We ran r²SCAN shifted to the HSE06 gap+SOC on ytterbium diiodide (YbI2) (P-3m1) and found that its refractive index at long wavelengths is 2.01, its electronic permittivity is 4.03, its refractive index at 589 nm is 2.16, its birefringence at long wavelengths is 0.161, its birefringence at 589 nm is 0.303 and its onset of direct absorption at 1 per μm is 2.61 eV.
When Li3Mg2ReO6 (C2/m) is calculated with r²SCAN shifted to the HSE06 gap, the refractive index at long wavelengths is 2.10, the electronic permittivity is 4.39, the birefringence at long wavelengths is 0.331, the birefringence at 589 nm is 1.915, the onset of direct absorption at 1 per μm is 1.80 eV and the calculated onset above band gap is 0.09 eV.
We ran r²SCAN shifted to the HSE06 gap on MgZn2O3 (Imm2) and found that its refractive index at long wavelengths is 1.83, its electronic permittivity is 3.35, its refractive index at 589 nm is 1.88, its birefringence at long wavelengths is 0.008, its birefringence at 589 nm is 0.012 and its Abbe number is 20.
We ran r²SCAN+rVV10 shifted to the HSE06 gap on C2H8I3NSn (Pna2_1) and found that its refractive index at long wavelengths is 2.14, its electronic permittivity is 4.60, its refractive index at 589 nm is 2.29, its birefringence at long wavelengths is 0.101, its birefringence at 589 nm is 0.129 and its Abbe number is 10.
We ran r²SCAN shifted to the HSE06 gap on 2H-CuAlO2 (P63/mmc) and found that its refractive index at long wavelengths is 2.14, its electronic permittivity is 4.60, its refractive index at 589 nm is 2.25, its birefringence at long wavelengths is 0.282, its birefringence at 589 nm is 0.368 and its Abbe number is 15. As measured, CuAlO2 (R-3m) has an electronic permittivity of 5.1 (single crystal, in the basal plane, fit to refractive-index dispersion from interference fringes).
When Rb2Cu2GeCl6 (C2/m) is calculated with r²SCAN+rVV10 shifted to the HSE06 gap, the refractive index at long wavelengths is 1.96, the electronic permittivity is 3.85, the refractive index at 589 nm is 2.06, the birefringence at long wavelengths is 0.085, the birefringence at 589 nm is 0.108 and the Abbe number is 11.
When C11H7ClO3 (P-1) is calculated with r²SCAN+rVV10 shifted to the HSE06 gap, the refractive index at long wavelengths is 1.83, the electronic permittivity is 3.34, the refractive index at 589 nm is 1.88, the birefringence at long wavelengths is 0.501, the birefringence at 589 nm is 0.569 and the Abbe number is 20.
We ran r²SCAN+U+rVV10 shifted to the HSE06 gap on NiF3 (C2/m) and found that its refractive index at long wavelengths is 1.74, its electronic permittivity is 3.03, its refractive index at 589 nm is 1.80, its birefringence at long wavelengths is 0.324, its birefringence at 589 nm is 0.373 and its Abbe number is 17.
We ran r²SCAN+U shifted to the HSE06 gap on Rb2UI4Br2 (C2/m) and found that its refractive index at long wavelengths is 1.89, its electronic permittivity is 3.59, its refractive index at 589 nm is 1.97, its birefringence at long wavelengths is 0.063, its birefringence at 589 nm is 0.087 and its onset of direct absorption at 1 per μm is 2.73 eV.
When Cs2AgGaCl6 (Fm-3m) is calculated with r²SCAN+rVV10 shifted to the HSE06 gap, the refractive index at long wavelengths is 1.88, the electronic permittivity is 3.55, the refractive index at 589 nm is 1.94, the onset of direct absorption at 1 per μm is 3.05 eV, the calculated onset above band gap is 0.75 eV and the onset of direct absorption at 10 per μm is 4.17 eV.
We ran r²SCAN+U shifted to the HSE06 gap on MnSc2CrO6 (P2_1/c) and found that its refractive index at long wavelengths is 2.18, its electronic permittivity is 4.74, its refractive index at 589 nm is 2.25, its birefringence at long wavelengths is 0.177, its birefringence at 589 nm is 0.213 and its Abbe number is 21.
We ran r²SCAN+rVV10 shifted to the HSE06 gap on monoclinic L-histidine (C6H9N3O2) and found that its refractive index at long wavelengths is 1.68, its electronic permittivity is 2.81, its refractive index at 589 nm is 1.70, its birefringence at long wavelengths is 0.181, its birefringence at 589 nm is 0.194 and its Abbe number is 42.
We ran r²SCAN+rVV10 shifted to the HSE06 gap on LaRhTe (F-43m) and found that its refractive index at long wavelengths is 3.73, its electronic permittivity is 13.9, its refractive index at 589 nm is 4.63, its onset of direct absorption at 1 per μm is 1.51 eV, its calculated onset above band gap is 0.27 eV and its onset of direct absorption at 10 per μm is 1.66 eV.
We ran r²SCAN+U shifted to the HSE06 gap on Ba2FeScO6 (Fm-3m) and found that its refractive index at long wavelengths is 2.54, its electronic permittivity is 6.46, its refractive index at 589 nm is 2.96, its onset of direct absorption at 1 per μm is 2.32 eV, its calculated onset above band gap is 0.16 eV and its onset of direct absorption at 10 per μm is 2.46 eV.
We ran r²SCAN shifted to the HSE06 gap on Cs4Be3O5 (C2/c) and found that its refractive index at long wavelengths is 1.75, its electronic permittivity is 3.07, its refractive index at 589 nm is 1.78, its birefringence at long wavelengths is 0.029, its birefringence at 589 nm is 0.035 and its Abbe number is 40.
When Cs3CoCl5 (I4/mcm) is calculated with r²SCAN+U+rVV10 shifted to the HSE06 gap, the refractive index at long wavelengths is 1.65, the electronic permittivity is 2.72, the refractive index at 589 nm is 1.67, the birefringence at long wavelengths is 0.001, the birefringence at 589 nm is 0.001 and the Abbe number is 46.
When Mn2FeMoO6 (P1) is calculated with r²SCAN+U shifted to the HSE06 gap, the refractive index at long wavelengths is 2.58, the electronic permittivity is 6.66, the refractive index at 589 nm is 2.75, the birefringence at long wavelengths is 0.143, the birefringence at 589 nm is 0.551 and the onset of direct absorption at 1 per μm is 1.29 eV.
When KMoF6 (Immm) is calculated with r²SCAN+U shifted to the HSE06 gap, the refractive index at long wavelengths is 1.41, the electronic permittivity is 1.99, the refractive index at 589 nm is 1.43, the birefringence at long wavelengths is 0.012, the birefringence at 589 nm is 0.010 and the onset of direct absorption at 1 per μm is 5.75 eV.
We ran r²SCAN shifted to the HSE06 gap+SOC on PbBOF3 (P2_1/c) and found that its refractive index at long wavelengths is 1.78, its electronic permittivity is 3.16, its refractive index at 589 nm is 1.80, its birefringence at long wavelengths is 0.022, its birefringence at 589 nm is 0.025 and its Abbe number is 42.
We ran r²SCAN shifted to the HSE06 gap on Gd2CoZnAs2O2 (P-4m2) and found that its refractive index at long wavelengths is 3.04, its electronic permittivity is 9.24, its refractive index at 589 nm is 3.73, its birefringence at long wavelengths is 0.447, its birefringence at 589 nm is 0.947 and its onset of direct absorption at 1 per μm is 1.82 eV.
When AcGaHfO5 (C2/c) is calculated with r²SCAN shifted to the HSE06 gap, the refractive index at long wavelengths is 1.91, the electronic permittivity is 3.66, the refractive index at 589 nm is 1.94, the birefringence at long wavelengths is 0.039, the birefringence at 589 nm is 0.040 and the Abbe number is 47.
We ran r²SCAN+U shifted to the HSE06 gap on Mg30NiCoO32 (P4/mmm) and found that its refractive index at long wavelengths is 1.70, its electronic permittivity is 2.91, its refractive index at 589 nm is 1.72, its birefringence at long wavelengths is 0.000, its birefringence at 589 nm is 0.000 and its Abbe number is 64.
When RbUCl5 (C2/c) is calculated with r²SCAN+U shifted to the HSE06 gap, the refractive index at long wavelengths is 1.65, the electronic permittivity is 2.72, the refractive index at 589 nm is 1.68, the birefringence at long wavelengths is 0.056, the birefringence at 589 nm is 0.062 and the Abbe number is 33.
We ran r²SCAN shifted to the HSE06 gap on Cs3NpF6 (C2/m) and found that its refractive index at long wavelengths is 1.50, its electronic permittivity is 2.26, its refractive index at 589 nm is 1.52, its birefringence at long wavelengths is 0.022, its birefringence at 589 nm is 0.031 and its onset of direct absorption at 1 per μm is 4.21 eV.